DFT results

HSE03 predicts that a 2D form of Sn₂Ge₂SeTe₃ (biaxial in-plane strain ε = +0.8%) has a calculated band gap of 0.54 eV.

PBE predicts that magnesium metagermanate (I4/mcm, tetragonal) (at p = 2.5 GPa) has a calculated band gap of 2.36 eV. In experiments on MgGeO3 (Pbca) at ambient pressure, the optical gap is 5.68 eV (polycrystal, 295 K, diffuse reflectance).

GW (G₀W₀@LDA) predicts that gallium phosphide has a calculated band gap of 2.32 eV. Experiment gives it a band gap of 2.2 eV (surface-barrier photoresponse).

HSE06@PBE gives smithsonite (zinc carbonate) (R-3c, rhombohedral) (-1% biaxial strain parallel to (10-10)) a calculated band gap of 5.67 eV.

r2SCAN predicts that HfTi₃VN₅ (Cm, monoclinic) (biaxially strained by +2% in the (100) plane, cell otherwise fixed) has a calculated band gap of 0.00 eV.

vdW-DF-C09 predicts that HfVN₂ (Pmmn, orthorhombic) has a calculated band gap of 0.00 eV.

r2SCAN0 gives indium phosphide (+2.4% biaxial strain parallel to (001)) a calculated band gap of 2.08 eV. As measured, unstrained InP (F-43m) has a band gap of 1.35 eV (300 K).

r2SCAN gives MgCd2S3 (P63mc) (+2% biaxial strain in the (10-10) plane) a calculated band gap of 1.96 eV.

HSE06 predicts that K2PtCl6-type rubidium hafnium chloride has a calculated band gap of 5.53 eV.

PBE predicts that HfRhSn (P-62m, hexagonal) has a calculated band gap of 0.00 eV.

r2SCAN gives CsRbZrCl₆ (F-43m, cubic) a calculated band gap of 4.10 eV.

r2SCAN gives HfSnO₄ (P-4m2, tetragonal) a calculated band gap of 2.33 eV.

PBEsol gives Ge₂ZrTiO₆ (R3m, rhombohedral) (+1.2% [0001] uniaxial strain) a calculated band gap of 2.38 eV.

r2SCAN+rVV10 gives Li₃Au₃PAs (P3m1, trigonal) a calculated band gap of 0.00 eV.

mBJ gives magnesium acetylide (I4/mmm, tetragonal) a calculated band gap of 2.85 eV.

HSE06@PBE predicts that hafnium diselenide (I-42d, tetragonal) has a calculated band gap of 2.95 eV. When HfSe2 (1T octahedral layered, P-3m1) is measured, the band gap is 1.13 eV.

revPBE gives diamond cubic Si (Fd-3m) a calculated band gap of 0.68 eV. In experiments on it, the band gap is 1.12 eV (cubic, 298 K).

r2SCAN+rVV10 predicts that AgLaNb2O7 (I-4m2) (at 2.5 GPa) has a calculated band gap of 1.23 eV.

B3LYP gives Sb4S3Se3 (P2/m) a calculated band gap of 0.91 eV. Measurements on Sb4S3Se3 (alloy, Pnma) find a band gap of 1.33 eV (nanostructure, optical absorption).

PBE gives SiO2 (P6222) (+1.5% uniaxial strain along [1-100], other dimensions held) a calculated band gap of 5.48 eV. Experimentally, unstrained SiO2 (amorphous, fused silica) has a band gap of 9.0 eV (298 K).

GW (G₀W₀@PBEsol) gives α-lithium nitride (-1% [0001] uniaxial strain) a calculated band gap of 1.92 eV. When unstrained Li3N (P6/mmm) is measured, the band gap is 2.2 eV (300 K).

PBEsol predicts that W₃Ge₂Si₄ (Fmm2, orthorhombic) (+1.6% biaxial strain parallel to (010)) has a calculated band gap of 0.00 eV.

HSE06@PBE gives GeZrSi₂O₈ (I-4, tetragonal) a calculated band gap of 3.91 eV.

GW (G₀W₀@PBE) gives scandium niobate (P-4m2, tetragonal) (at p = 8 GPa) a calculated band gap of 2.99 eV. In the lab, ScNbO4 (monoclinic wolframite-type, P2/c) at ambient pressure shows a band gap of 4.8 eV (powder, UV-vis diffuse reflectance).

PBE gives ordered Hf₀.₇₅Zr₀.₂₅O₂ (P-4m2, tetragonal) (at p = 12 GPa) a calculated band gap of 4.35 eV.

GW (G₀W₀@PBE) gives t-zirconia a calculated band gap of 5.54 eV. In the lab, ZrO2 (P42/nmc) shows a band gap of 5.8 eV (tetragonal).

PBE0 gives CdHgSTe (P3m1, trigonal) (remark: doubtful: the run may have ended in a false, metastable or unconverged electronic or spin state) a calculated band gap of 0.67 eV.

r2SCAN predicts that Li₃Ag₃Sn₂ (Pmm2, orthorhombic) (-2% biaxial strain parallel to (001)) has a calculated band gap of 0.00 eV.

LDA gives Ti₃V₂Si₃ (P6₃/mcm, hexagonal) (-3% biaxial strain parallel to (10-10)) a calculated band gap of 0.00 eV.

PW91 predicts that Zr₆CN₃ (R3, rhombohedral) has a calculated band gap of 0.00 eV.

PBE0@PBE gives As₂SiO₅ (Cmc2₁, orthorhombic) (keeping the Sb₂SiO₅ lattice) a calculated band gap of 5.47 eV.

GW (G₀W₀@PBEsol) predicts that InAl3N4 (P3m1) (-3.6% uniaxial strain along [0001]) has a calculated band gap of 2.92 eV.